Computed values

compound  space group  system  functional  remark  result  experiment
Ni3As  Pm-3m  -  DFT (PBE)  -  net magnetic moment 0.00 μB per atom  -
indium monochloride  Cmcm  -  r2SCAN+rVV10  -  theoretical band gap 1.05 eV  -
HfCuTlSe3  Cmcm  (100)-oriented surface, atoms: as cut  r2SCAN+rVV10  -  semilocal ionisation energy 4.28 eV; semilocal electron affinity 3.58 eV  -
WS2, doped with 10^20.6 cm⁻³ Ta, grown at 1100 °C with anion share 0.8 and 10^−3.5 bar of hydrogen, annealed at 425 °C  -  -  VASP (PBEsol)  hydrogen from H2 or its compound with the anion, whichever gives it the lower chemical potential; an upper limit  log10 of the compensating charge per cm³ 12  -
ThRhSbP  P4/nmm  (101) surface  PET-MAD, on structures that it relaxed and DFT didn't  on (101), nearest to Rh and Sb  barrier to splitting gaseous N2 by a learned potential, which relaxed the structures 0.98 eV; barrier to splitting adsorbed N2 by a learned potential, which relaxed the structures 1.56 eV; transition-state energy for splitting N2 by a learned potential, which relaxed the structures 0.98 eV  -
compound SiH3(NH2) at 100 degrees C  -  -  Ours   (PBE-D3)  -  saddle energy on oxide 0.37 eV; reaction energy on oxide -0.59 eV; log10 of the slower surface's coated share -6.80  -
NpP  Fm-3m  -  r2SCAN meta-GGA  -  net magnetic moment 1.94 μB per atom  -
HgCrO4  Cmcm  -  r2SCAN+rVV10  -  volume 14.6 Å³ per atom  -
Tl2SrXeS2  P3m1  -  rev-vdW-DF2  -  formation energy -0.96 eV per atom  -
InHoCl6  C2  -  r2SCAN+rVV10  4f moments left out  net magnetic moment 0.00 μB per atom  -
PdBa2H  P4/mmm  (001)-oriented surface  r2SCAN meta-GGA  -  surface energy 0.36 J/m²  -
SrMo2O5(SeO3)2  P-1  -  r2SCAN+rVV10  -  density 4.40 g/cm³; energy above competing phases -4 meV/atom; cohesive energy 5.04 eV/atom  -
NbAg3Se4  P-43m  start: r²SCAN  GW (G0W0 from r2SCAN)  -  theoretical band gap 2.47 eV  -
Y2BrF5  P21/c  missing Br atom (v_Br)  r2SCAN+rVV10, against HSE06's band edges  -  defect's donor level, below the conduction-band bottom 1.88 eV; defect's acceptor level, above the valence-band top 5.15 eV; defect's deepest level, from the nearer band edge 1.88 eV  -
Pd2TbP2  I4/mmm  -  r2SCAN meta-GGA  4f moments left out  net magnetic moment 0.00 μB per atom  saturation moment per atom 1.8 μB (single crystal, in a saturating field, 2 K, extraction magnetometry)
NaLi2LaH6  Fm-3m  -  DFT (PBE)  -  net magnetic moment 0.00 μB per atom  -
LaTeBr  Pnma  -  HSE06 hybrid DFT  -  theoretical least direct gap 1.37 eV  -
AgYTe2  P-421m  -  r2SCAN meta-GGA  -  net magnetic moment 0.00 μB per atom  -
Th2Ge2As  I4/mmm  (001)-oriented surface  r2SCAN+rVV10  -  work function 3.28 eV  -
disodium molybdate  Fddd  -  r2SCAN meta-GGA  -  volume 14.9 Å³ per atom  Na2MoO4 (Fd-3m): volume 13.50 Å³/atom (298 K, diffraction)
CsC6  P63/mmc  (0001) surface, another cut  r2SCAN+rVV10  -  surface energy 0.43 J/m²  -
IrRuP  P4/nmm  -  r2SCAN meta-GGA  -  formation energy -0.42 eV per atom  -
AlN grown in a hydrogen ambient (10^0 bar, 700 °C, anion share 1) with Mg at a doping level of 10^19 cm⁻³  -  -  VASP (PBEsol)  hydrogen from H2 or its compound with the anion, whichever gives it the lower chemical potential  acceptor level 0.253 eV  -
L12 Ni3Ge  -  -  DFT (PBE)  -  net magnetic moment 0.00 μB per atom  -